DFT results

| Crystal | Space group | Case | Theory | Remark | Result | experiment |
|---|---|---|---|---|---|---|
| C9 Ge5 Si1 Sn3 | P31m | +2% (0001) biaxial strain | GGA-PBEsol | - | strain normal to the (0001) plane -0.581 % | - |
| Hf2CoNi3Si4 | C222 | -2.25% biaxial strain in the (100) plane | GGA-PBE | - | density of states within about 0.2 eV of the Fermi level 0.554 states/eV per atom; spin polarisation near the Fermi level -1.86 %; largest spin moment on one atom 0.470 μB; energy relative to the unstrained cell 14.57 meV/atom; mean in-plane stress, positive in tension -7.372 GPa | - |
| Al1 Ga1 N1 P1 | P3m1 | -1% (10-10) biaxial strain | PET-OMAD-S (machine-learned potential) | - | volume 15.3 Å³ per atom | - |
| Bi2 Mg1 O6 Ti1 | R-3 | - | GGA-PBEsol | - | volume 12.2 Å³ per atom | - |
| ordered CdS0.5Se0.5 | P-4m2 | +3% (001) biaxial strain | Stillinger-Weber (force field) | - | lowest optical phonon at the zone centre (negative if imaginary) 115.6 cm⁻¹ | - |
| TiS2 | P-3m1 | +0.75% uniaxial strain along [11-20] | PBE+D3(BJ) | - | mean transverse strain -0.134 % | - |
| C54 titanium disilicide | Fddd | - | PET-OMat-S (machine-learned potential) | - | volume 14.1 Å³ per atom | volume = 14.14 Å³/atom (diffraction) |
| Pd6Ge2Si | P-62c | - | GGA-PBE | - | computed band gap 0.00 eV | - |
| ordered Hf0.25Zr0.5Ti0.25O2 | I-42m | -3% (110) biaxial strain | GGA-PBEsol | - | energy relative to the unstrained cell 11.11 meV/atom; mean in-plane stress, positive in tension -6.547 GPa | - |
| Hg3 S2 Te1 | C2 | C2 site ordering, fraction of unlike pairs = 27% | MACE-MPA-0+D3(BJ) (machine-learned potential) | - | volume 26.2 Å³ per atom | - |
| ordered In0.4Ga0.6P0.8As0.2 | Imm2 | - | revPBE | - | computed smallest direct gap 0.886 eV | - |
| Bi1 O3 Ru1 | P4mm | - | rev-vdW-DF2 | - | formation energy -1.00 eV per atom | - |
| Cu3Pt | Pm-3m | - | GGA-PBEsol | without LO-TO splitting | highest zone-center phonon 246 cm⁻¹ | - |
| As1 Br1 Hg2 | R3m | same cell size and shape as Hg2AsI | PBE+D3(BJ) | doubtful: differences from other cells or methods may come from unequal k-meshes, smearings or other settings; without LO-TO splitting | highest zone-center phonon 181 cm⁻¹ | - |
| Hg2 La1 | P6/mmm | -2% (0001) biaxial strain | GGA-PBEsol | doubtful | energy relative to the unstrained cell 7.472 meV/atom | - |
| ordered In0.75Ga0.25Se0.5S0.5 | P3m1 | -1% (0001) biaxial strain | PBE+D3(BJ) | without LO-TO splitting | highest zone-center phonon 291 cm⁻¹ | - |